{"formula": "Co3FeNi4", "sg": "Immm", "case": "biaxially strained by -0.8% in the (100) plane", "xc": "r2SCAN meta-GGA", "average volume per atom [Å^3/atom]": 10.7}
{"formula": "FeIr2Mo", "sg": "Pmmm", "case": "with the lattice vectors of CrFeIr2", "xc": "PBEsol+SOC", "mean density of states in a window of roughly ±0.2 eV centred on EF [states/eV per atom]": 0.796, "largest on-site spin moment [μ_B]": 2.354, "largest absolute orbital contribution to an atom's magnetic moment [μ_B]": 0.077}
{"formula": "AuCu I", "case": "[110] axis strained uniaxially by +1.6%", "xc": "r2SCAN meta-GGA", "lattice constant a [Å]": 2.883, "unit cell dimension c [Å]": 3.492, "density ρ [g/cm³]": 14.90, "average distance from each atom to its closest neighbor [Å]": 2.684, "shortest bond length from Cu to its first coordination sphere [Å]": 2.684, "maximum distance from Cu to its first-shell neighbors [Å]": 2.883, "measured": "unstrained AuCu (tetra-auricupride, P4/mmm): density = 15.03 g/cm³; unstrained AuCu (P4/mmm): a = 2.8, c = 3.67 Å (X-ray diffraction)"}
{"formula": "CdMnTe2", "sg": "R3m", "xc": "rSCAN", "remark": "not the ground state", "calculated band gap [eV]": 1.06, "measured": "CdMnTe2 (alloy, F-43m): band gap = 2.2 eV (293 K, optical absorption edge)"}
{"formula": "ordered Mg0.5Cd0.25Zn0.25O", "sg": "Pm", "case": "[100] axis strained uniaxially by +1.6%", "xc": "PBEsol+D3", "strain-induced change in total energy [meV atom⁻¹]": 0.828, "σ (uniaxial, tension positive) [GPa]": 1.319}
{"formula": "ordered Cd0.5Hg0.5S0.5Se0.5", "sg": "P3m1", "case": "biaxially strained by -2.4% in the (0001) plane", "xc": "TPSS", "average volume per atom [Å^3/atom]": 27.7}
{"formula": "Ge4Pt2Ta3Zr", "sg": "Cm", "xc": "HSE12+SOC", "mean density of states in a window of roughly ±0.2 eV centred on EF [states/eV per atom]": 0.267}
{"formula": "AsS2", "sg": "R-3m", "xc": "DFT-LDA", "mean density of states in a window of roughly ±0.2 eV centred on EF [states/eV per atom]": 0.501}
{"formula": "BBaLaS4", "sg": "C2/m", "xc": "r2SCAN meta-GGA", "conduction-band effective mass [mₑ]": 0.91}
{"formula": "Br2CuFeI2", "sg": "P1", "xc": "DFT (PBEsol)", "formation energy per atom [eV per atom]": -0.45}
{"formula": "Ca2Cu2Zn", "sg": "Immm", "case": "with the lattice vectors of Ca2Ru2Zn", "xc": "DFT (PBEsol)", "calculated band gap [eV]": 0.00}
{"formula": "ordered In0.6Al0.4P", "sg": "R3m", "case": "-3% (11-20) biaxial strain, out-of-plane dimension fixed", "xc": "PET-OMat-S (machine-learned potential)", "strain-induced change in total energy [meV atom⁻¹]": 23.09, "mean in-plane stress (negative in compression) [GPa]": -5.449}
{"formula": "C3Si", "sg": "Pmma", "xc": "HSE06 hybrid DFT", "maximum distance from C to its first-shell neighbors [Å]": 1.823}
{"formula": "UO2Br", "sg": "Cmcm", "xc": "r2SCAN+D3(BJ)", "total magnetic moment per atom [μ_B/atom]": 0.25}
{"formula": "Co2P", "sg": "I4/mmm", "xc": "HSEsol", "calculated band gap [eV]": 0.00}
{"formula": "B4Mn", "sg": "Pnnm", "case": "ε = +2.25% along [100], all other strain components zero", "xc": "AM05", "calculated band gap [eV]": 0.00}
{"formula": "Zr2AgNi3In2", "sg": "P-4m2", "case": "-1.5% uniaxial strain along [001]", "xc": "DFT (PBEsol)", "average volume per atom [Å^3/atom]": 16.0}
{"formula": "CoCu8", "sg": "I4/mmm", "xc": "SevenNet-0 (machine-learned potential)", "formation energy per atom [eV per atom]": 0.08}
{"formula": "CaPd4O8", "sg": "R-3m", "xc": "PBEsol+DMFT", "largest persistent d-electron local moment in the paramagnet [μ_B]": 1.591, "largest instantaneous d-shell magnetic moment [μ_B]": 1.696}
{"formula": "Be3CdS3Se", "sg": "Pmm2", "xc": "r2SCAN meta-GGA", "lattice constant a [Å]": 3.621, "unit cell dimension b [Å]": 3.622, "unit cell dimension c [Å]": 10.70, "density ρ [g/cm³]": 3.725, "average distance from each atom to its closest neighbor [Å]": 2.199}
{"formula": "AgAl3Ba2Tl4", "sg": "P-4m2", "xc": "DFT-LDA", "mean density of states in a window of roughly ±0.2 eV centred on EF [states/eV per atom]": 0.384}
{"formula": "RbMnSb", "sg": "P4/nmm", "xc": "SCAN", "total magnetic moment per atom [μ_B/atom]": 0.00}
{"formula": "AsCaIn2", "sg": "P4/mmm", "xc": "DFT (PBEsol)", "Debye temperature from elastic constants [K]": 180.5}
{"formula": "ordered MgSe0.25S0.25Te0.5", "sg": "Aem2", "xc": "optPBE-vdW", "lowest zone-center optical phonon frequency (negative if imaginary) [cm-1]": 44.16}